Within PBE, LaZn2SnAs [P4/nmm] is found to have a density ρ of 6.792 g/cm³, a mean distance to the closest neighbouring atom of 2.762 Å, an a-axis lattice constant of 4.791 Å, a c-axis lattice parameter of 9.871 Å and an average nearest-neighbor distance at the 5-coordinate Sn site of 2.727 Å.
Ti3Ta3Ru4Cu2 [P-3m1] (-2.4% isotropic strain within the (0001) plane) was studied in r²SCAN+rVV10 (remark: doubtful: the average over energy may be far from the value at the Fermi level itself, and can even change the other way), where its density of states within about 0.4 eV of the Fermi energy equals 0.492 states/eV per atom.
spinel MgRh2O4 [Fd-3m] was studied in r2SCAN, where its atomic volume equals 11.2 Å3/atom. In the lab, it shows a volume of 11.08 Å³/atom (diffraction).
Within RPBE+SOC, Na2TaNbS6 [P4/m] (at 6 gigapascals) is found to have a density of states within about 0.2 eV of the Fermi energy of 0.182 states/eV per atom.